Calculated properties

* BaCr₄O₈ (space group R3̄): PBE+U mean atomic volume 13.4 Å^3/atom
* KO₄Cl (space group F4̄3m), at 4.5 gigapascals: PET-OMat-S (machine-learned potential) mean atomic volume 15.6 Å^3/atom; vs observed: KO4Cl (F-43m) at ambient pressure: volume 17.37 Å³/atom (diffraction)